First-principles data

crystal	space group	system	lab value	method	remark	maximum zone-center phonon frequency (no LO-TO splitting) [cm^-1]
InGaMgO4	R3m, #160	-	-	DFT-PBEsol	without LO-TO splitting	646
hcp Pb	P63/mmc	-	-	DFT-r2SCAN	without LO-TO splitting	56
NaBi3	Pm-3m, #221	-	-	DFT-PBEsol	without LO-TO splitting	139
ZrHfSiGe	Pmmm, #47	-	-	PET-OMat-S (machine-learned potential)	without LO-TO splitting	330
MgCdSe2	R3m, #160	-1% isotropic strain within the (10-10) plane	-	DFT-r2SCAN	without LO-TO splitting	285
Ta2NbMoC4	C2/m, #12	-	-	MACE-MPA-0 (machine-learned potential)	without LO-TO splitting	650
Na2CO3	C2/m	-1.2% biaxial strain in the (001) plane	Na2CO3 (C2/m): highest zone-centre phonon 1425 cm⁻¹ (film, 80 K, infrared absorption)	DFT-PBE	without LO-TO splitting	1414
NaLiMn2Te4	Pm, #6	-	-	MACE-MPA-0 (machine-learned potential)	without LO-TO splitting	224